Simulation summary

| crystal | symmetry | system | method | remark | magnetic moment [μB/atom] | measured |
|---|---|---|---|---|---|---|
| Ag$_{5}$MnV | Cm | shear strain of +2.25% between the [010] and [001] directions | PBEsol | not the ground state | 0.94 | - |
| Fe$_{3}$N$_{4}$ | Fd$\bar{3}$m | using the Fe$_{3}$O$_{4}$ cell parameters | r²SCAN+rVV10 | - | 0.01 | - |
| Mn$_{2}$PtMo | F$\bar{4}$3m | - | WC | - | 1.21 | - |
| CrLaRbO$_{4}$ | Pbcm | - | r²SCAN | - | 0.00 | - |
| Co$_{3}$Pd$_{3}$GeSi$_{2}$ | P$\bar{6}$ | ferromagnetic configuration | PBE | - | 0.24 | - |
| CoNaGe$_{3}$O$_{8}$ | Pc | - | r²SCAN | - | 0.31 | - |
| AgFeGa4Se8 | C2 | +4.5% shear strain between [010] and [100] | PBE | - | 0.29 | - |
| AlMn$_{3}$C | Pm$\bar{3}$m | - | PBEsol | - | 0.75 | net moment = 0.72 μB/atom (extrapolated to 0 K, from the saturation magnetisation, on an induction-melted alloy) |